Calculated properties

Q: What does r²SCAN give for TaW2Al (Immm) (remark: doubtful: this method may have relaxed the cell to another structure than the given one)?
A: The modulus of rigidity (Hill average) is 43.35 GPa and the Young's modulus E in the Hill approximation is 122.2 GPa.

Task: estimate the HSE06 result for an Al atom occupying a Ga lattice site (Al_Ga) in tetragonal Ga2S2Se (I41md, No. 109) (1-in-12 replacement).
Answer: computed largest gap near EF 3.514 eV and computed gap between the highest occupied and lowest unoccupied levels 3.514 eV

Task: estimate the r²SCAN result for the (001) facet of monoclinic Bi4ScMg2Ba2 (C2/m, No. 12) (7.2 Å thick film) (remark: doubtful).
Answer: N(E) within ~0.2 eV of EF 0.483 states/eV per atom

Q: What does r²SCAN give for a neutral vanadium-site vacancy (v_V) (next to 4 Mo, 4 Rh and 6 V) in tetragonal RhMo2V3 (P4/mmm, No. 123) (24-atom simulation cell, with respect to the elemental phases)?
A: The formation enthalpy is 2.41 eV.

Q: What does DD-RSH-CAM give for a Ca atom occupying a Sn lattice site (Ca_Sn) in tetragonal SnS2 (I41/amd, No. 141) (1-in-8 replacement)?
A: The computed largest gap near EF is 1.627 eV.
As measured, undoped SnS2 (P-3m1) has a band gap of 2.34 eV (indirect absorption edge at 5-300 K).

Task: estimate the HSE06 result for LaCu2Ga3 (P6/mmm).
Answer: N(E) within ~0.4 eV of EF 0.258 states/eV per atom

Task: estimate the r²SCAN result for a Cl atom occupying a S lattice site (Cl_S) (site 1 of 3) in triclinic ZrAg2Cs2S3Se (P1, No. 1) (1-in-12 replacement).
Answer: total magnetic moment per cell 1 Bohr magnetons and largest local spin magnetic moment μ_spin 0.281 Bohr magnetons

Task: estimate the PBEsol result for the (100) facet of tetragonal Al2BaS4 (P4/nbm, No. 125) (3.8 Å thick film).
Answer: surface energy 0.28 J/m^2

Q: What does r²SCAN+rVV10 give for Bi substituting for Hf (next to 6 Se) in a sheet of Hf3Zr2S4Se6 (1 in 6)?
A: The E_vac − EF is 6.32 eV.

Q: What does GW (G0W0@HSE06) give for an As atom occupying a N lattice site (As_N) in trigonal Cd2RuC6N6 (P-31m, No. 162) (5.56% As doping)?
A: The computed largest gap near EF is 4.163 eV and the computed gap between the highest occupied and lowest unoccupied levels is 4.163 eV.

Task: estimate the vdW-DF3-opt1 result for a neutral Ti-site vacancy (V_Ti) in tetragonal Al2CuIr2FeTi2 (P-4m2, No. 115) (32-atom host supercell).
Answer: N(E) within ~0.4 eV of EF 0.450 states/eV per atom

Q: What does HSE06 give for a neutral N-site vacancy (V_N) (site 8 of 8) in monoclinic AlGaIn6N8 (Pm, No. 6) (32-atom host supercell) (remark: doubtful: the moment doesn't fit the electron count, so bands are partly filled on this k-mesh)?
A: The computed largest gap near EF is 1.390 eV, the computed gap between the highest occupied and lowest unoccupied levels is 0.000 eV, the total magnetic moment per cell is 0.750 Bohr magnetons and the largest local spin magnetic moment μ_spin is 0.096 Bohr magnetons.

Q: What does TM give for the (11-20) facet of rhombohedral InCdSbS (R3m, No. 160) (8.8 Å thick film)?
A: The CBM depth below vacuum is 3.85 eV.

Q: What does MACE-MPA-0 (machine-learned potential) give for cubic FeLaSr2O6 (Fm-3m, No. 225) (remark: not the ground state)?
A: The modulus of rigidity (Hill average) is 38.61 GPa, the Young's modulus E in the Hill approximation is 104.0 GPa, the elastic stiffness constant C11 is 199.7 GPa, the elastic stiffness constant C12 is 69.48 GPa, the elastic stiffness constant C44 is 26.82 GPa and the max. Γ phonon freq. (computed cell) is 605.9 cm⁻¹.

Q: What does LDA give for the (110) facet of tetragonal AlZnCa4 (P4/mmm, No. 123) (5.2 Å thick film) (remark: doubtful)?
A: The N(E) within ~0.2 eV of EF is 0.963 states/eV per atom.

Task: estimate the HSE06 result for a neutral B-site vacancy (V_B) in rhombohedral InSrB2O6 (R-3, No. 148) (40-atom host supercell).
Answer: N(E) within ~0.4 eV of EF 0.335 states/eV per atom

Task: estimate the r²SCAN result for the (100) surface of CaNiPN (P4/nmm) (7.2 Å film).
Answer: E_vac − EF 3.22 eV

Q: What does r²SCAN give for a neutral O interstitial in Co5Ge (Cmmm) (36-atom cell, Co-rich)?
A: The formation enthalpy is 0.67 eV.

Task: estimate the optB86b-vdW result for a neutral Hf vacancy (site 1 of 3) in Hf3TaAl2C2 (P3m1) (32-atom cell, from the pure elements) (remark: doubtful: it includes the strain energy of another functional's geometry).
Answer: formation enthalpy 4.73 eV

Task: estimate the GAM result for the (010) facet of monoclinic NbHf2VC4 (C2/m, No. 12) (7.9 Å thick film) (remark: doubtful: it includes the strain energy of another functional's geometry).
Answer: surface energy 2.83 J/m^2

Task: estimate the r²SCAN result for orthorhombic AlGa2CoIr2Ti3 (Amm2, No. 38).
Answer: net magnetization 0.04 μB per atom

Q: What does PBEsol give for a neutral Ag vacancy in MgAgCl3 (R-3) (40-atom cell)?
A: The total magnetic moment per cell is 1 Bohr magnetons and the largest local spin magnetic moment μ_spin is 0.189 Bohr magnetons.

Q: What does r²SCAN give for a neutral O-site vacancy (V_O) (next to 2 Hf and 1 Nb) in orthorhombic NbHf2TiO8 (Cmmm, No. 65) (24-atom host supercell)?
A: The total magnetic moment per cell is 2 Bohr magnetons.

Task: estimate the LAK result for BaPtGaPbGe (Aem2).
Answer: N(E) within ~0.4 eV of EF 0.372 states/eV per atom